PET-OMat-S (machine-learned potential) gives the bismuth ruthenium lanthanum oxide BiRuLa₂O₆ [R3] (under an applied pressure of 10 GPa) a volume per atom of 13.7 Å³ per atom. DFT-LDA gives Zn₃SeTe₂ [P3m1] a volume per atom of 25.9 Å³ per atom. In experiments on unstrained ZnCl2 (P21/c), the volume is 25.33 Å³/atom (diffraction). DFT (PBEsol) predicts that δ-zinc chloride (-1.6% strain applied along the [010] axis) has a volume per atom of 25.1 Å³ per atom. DFT (PBE) gives the Ti-Ag compound Ti₂Ag [I4/mmm] a volume per atom of 17.4 Å³ per atom. DFT (PBE) gives the chromium copper carbide Cr₂Cu₂C [P4/mmm] (remark: not the ground state; doubtful) a volume per atom of 12.0 Å³ per atom. DFT-LDA predicts that MoP2 [Cmc21] has a volume per atom of 14.3 Å³ per atom. DFT (PBE) predicts that the yttrium chromium germanide Y₂Cr₃Ge₅ [C2/c] has a volume per atom of 17.7 Å³ per atom. SevenNet-l3i5 (machine-learned potential) predicts that the lead silicide Pb₃Si₅ [C222] has a volume per atom of 22.5 Å³ per atom.